DFT-HSE06 gives C14H8CuN8 [Cc] a sizes of the largest moments within atomic spheres (Cu) of 0.75 μB.
DFT-HSE06 predicts that MnLaF7 [P2_1/c] has a sizes of the largest moments within atomic spheres (Mn) of 2.52 μB.
In experiments on Cr4FeLiO8 (tetragonal, conical magnetic state, I-4m2), the ordered moment is 4.2 μB (powder, for Fe, neutron diffraction). DFT-HSE06 predicts that A-site-ordered spinel Cr4FeLiO8 has a sizes of the largest moments within atomic spheres (Fe) of 3.87 μB, a sizes of the largest moments within atomic spheres (Cr) of 2.42 μB and a sizes of the largest moments within atomic spheres (O) of 0.13 μB.
DFT-HSE06 gives AgSrF4 [I4_1/a] a sizes of the largest moments within atomic spheres (Ag) of 0.61 μB.
DFT-HSE06 predicts that Ba3MnO5 [I4/mcm] has a sizes of the largest moments within atomic spheres (Mn) of 2.35 μB.
DFT-HSE06 gives MoMnNaF6 [P-31c] a sizes of the largest moments within atomic spheres (Mn) of 4.29 μB and a sizes of the largest moments within atomic spheres (Mo) of 1.77 μB.
DFT-HSE06 gives VLa2CaO6 [R-3] a sizes of the largest moments within atomic spheres (V) of 0.79 μB.
DFT-HSE06 predicts that AuAgHF6 [P1] has a sizes of the largest moments within atomic spheres (Ag) of 0.62 μB and a sizes of the largest moments within atomic spheres (F) of 0.11 μB.